{"formula": "Li2MnN2", "sg": "P-3m1", "case": "-0.75% uniaxial strain along [1-100]", "xc": "r2SCAN", "largest atomic spin magnetic moment [Bohr magnetons]": 2.664, "total energy per atom referenced to zero strain [meV atom⁻¹]": 0.484, "uniaxial normal stress (compression negative) [GPa]": -2.502}
{"formula": "PbS2O5", "sg": "P21/c", "case": "on the lattice of PbSe2O5", "xc": "mBJ", "remark": "doubtful", "CBM effective mass [m₀]": 3.57}
{"formula": "HfSiO₄ (hafnium silicate)", "sg": "P4̄m2", "case": "external pressure of 5 GPa", "xc": "RPBE", "theoretical lowest direct bandgap [eV]": 2.136}
{"formula": "BC₂P", "sg": "P222₁", "case": "-3.6% axial strain in the [100] direction", "xc": "PBE0@PBE", "theoretical lowest direct bandgap [eV]": 2.250}
{"formula": "Al₄N₃F₃", "sg": "C2", "case": "(001) plane strained biaxially by -2%", "xc": "PBE", "lattice parameter a [Å]": 9.287, "b [Å]": 4.543, "lattice parameter c [Å]": 5.263, "ρ [g/cm³]": 3.543, "average distance from each atom to its closest neighbor [Å]": 1.877, "smallest first-neighbour distance of aluminum [Å]": 1.837}
{"formula": "InTe (indium monotelluride)", "sg": "C2/m", "case": "(001) plane strained biaxially by +1.5%", "xc": "PET-OMAD-S+D3(BJ) (machine-learned potential)", "remark": "doubtful: it relaxed to a cell whose proportions differ from the given one's by over 8%", "total energy per atom referenced to zero strain [meV atom⁻¹]": -0.394, "mean in-plane stress σ∥ (positive = tensile) [GPa]": 0.972}
{"formula": "V₂SSe₂", "sg": "P3̄m1", "case": "external pressure of 2 GPa", "xc": "LDA", "net spin moment [Bohr magnetons per atom]": 0.2}
{"formula": "BiIn₂GaO₆", "sg": "R3", "xc": "PBEsol", "volume per atom [A^3/atom]": 13}
{"formula": "Na₂Ta₂O₃S₃", "sg": "R3", "xc": "r2SCAN", "directional harmonic mean hole mass ⟨1/mh*⟩⁻¹ [m₀]": 0.767}
{"formula": "Ba₂TiSnO₆", "sg": "Fm3̄m", "case": "external pressure of 6 GPa", "xc": "PBEsol", "volume per atom [A^3/atom]": 13}
{"formula": "HgCdSnSe₂S₂", "sg": "C2", "xc": "PBEsol", "directional harmonic mean hole mass ⟨1/mh*⟩⁻¹ [m₀]": 0.261}
{"formula": "Ti₂N₂O", "sg": "Cmc2₁", "xc": "GW (G₀W₀@PBEsol)", "theoretical electronic band gap [eV]": 3.5}
{"formula": "Sc₂InAlO₆", "sg": "R3", "xc": "HSE03", "theoretical lowest direct bandgap [eV]": 5.332}
{"formula": "ZnSiN₂ (zinc silicon nitride)", "sg": "P6̄m2", "xc": "vdW-DF-cx", "electronic density of states near the Fermi level (within about 0.2 eV) [states/eV per atom]": 0.263, "average Fermi velocity [10⁵ m/s]": 5.068}
{"formula": "α-SnSe", "sg": "Pnma", "case": "+2.25% uniaxial strain along [010], other dimensions held", "xc": "LDA", "CBM effective mass [m₀]": 0.15}
{"formula": "CuPt-ordered GaAlAs₂", "case": "-3% axial strain in the [0001] direction", "xc": "PBEsol", "volume per atom [A^3/atom]": 23}
{"formula": "TlBiSeTe", "sg": "R3m", "xc": "GW (G₀W₀@PBE)", "theoretical electronic band gap [eV]": 0.5}
{"formula": "double perovskite LiLa₂RuO₆", "case": "(010) plane strained biaxially by -1.5%", "xc": "PET-OMat-S (machine-learned potential)", "total energy per atom referenced to zero strain [meV atom⁻¹]": 3.073, "mean in-plane stress σ∥ (positive = tensile) [GPa]": -2.705}
{"formula": "Zn₅S₄Te", "sg": "I4̄m2", "case": "(001) plane strained biaxially by +0.5%", "xc": "Stillinger-Weber (force field)", "volume per atom [A^3/atom]": 22}
{"formula": "MgCdZn₂Si₂O₈", "sg": "C2", "case": "-1.5% (010) biaxial strain, out-of-plane dimension fixed", "xc": "PBEsol", "CBM effective mass [m₀]": 0.34}
{"formula": "Ga₂SeS", "sg": "P3m1", "case": "P3m1-ordered, unlike-pair fraction 0%", "xc": "PBE+D3(BJ)", "theoretical electronic band gap [eV]": 1.1}
{"formula": "Sn3PO4F3", "sg": "R3", "xc": "LDA", "remark": "doubtful", "CBM effective mass [m₀]": 0.95}
{"formula": "FeB-type manganese monoboride", "sg": "Pnma", "case": "(001) plane strained biaxially by +3%", "xc": "PBEsol", "lattice parameter a [Å]": 5.522, "b [Å]": 3.052, "lattice parameter c [Å]": 4.003, "ρ [g/cm³]": 6.475, "average distance from each atom to its closest neighbor [Å]": 1.984, "smallest first-neighbour distance of manganese [Å]": 2.138, "experiment": "MnB (Pnma): a = 5.539, b = 2.962, c = 4.127 Å (single crystal, 295 K, single-crystal X-ray diffraction, on the paper's own axes); unstrained MnB (Pnma): density 6.2 g/cm³ (288 K)"}
{"formula": "AuBSi", "sg": "P6₃/mmc", "xc": "PBE", "electronic density of states near the Fermi level (within about 0.2 eV) [states/eV per atom]": 0.152}
{"formula": "NiO (nickel oxide)", "sg": "R3̄m", "case": "+2.4% (112̄0) biaxial strain, out-of-plane dimension fixed", "xc": "WC", "largest atomic spin magnetic moment [Bohr magnetons]": 1.321, "experiment": "unstrained NiO (NaCl type, rhombohedrally distorted, R-3m): ordered moment 1.8 μB (for Ni)"}
{"formula": "Pd₃IrPt₂Ge₃", "sg": "Pm", "case": "(010) plane strained biaxially by -1.5%", "xc": "PBEsol", "remark": "doubtful", "total energy per atom referenced to zero strain [meV atom⁻¹]": 3.794}
{"formula": "MoVS₄", "sg": "P6̄m2", "case": "(0001) plane strained biaxially by -0.8%", "xc": "PBE+D3(BJ)", "volume per atom [A^3/atom]": 17}
{"formula": "PdPtNi₆", "sg": "P4/mmm", "xc": "PBEsol", "electronic density of states near the Fermi level (within about 0.2 eV) [states/eV per atom]": 1.554, "degree of spin polarisation around EF [%]": -72.22, "largest atomic spin magnetic moment [Bohr magnetons]": 0.790}
{"formula": "MgZnO2", "sg": "Cm", "case": "-1.5% uniaxial strain along [100]", "xc": "PBE0@PBE", "theoretical electronic band gap [eV]": 4.3, "experiment": "MgZnO2 (alloy, P63mc): band gap 4.5 eV (film)"}
{"formula": "ZrN (zirconium nitride)", "sg": "P6₃/mmc", "case": "-1% axial strain in the [0001] direction", "xc": "PBEsol+SOC", "electronic density of states near the Fermi level (within about 0.2 eV) [states/eV per atom]": 0.353, "average Fermi velocity [10⁵ m/s]": 4.646}
{"formula": "InGaSSe", "sg": "P6̄m2", "xc": "PBE+D3(BJ)", "remark": "without LO-TO splitting", "top zone-centre optical mode [cm-1]": 318}
{"formula": "Na₂PNO₆", "sg": "Pm", "xc": "AM05", "remark": "doubtful", "directional harmonic mean hole mass ⟨1/mh*⟩⁻¹ [m₀]": 7.569}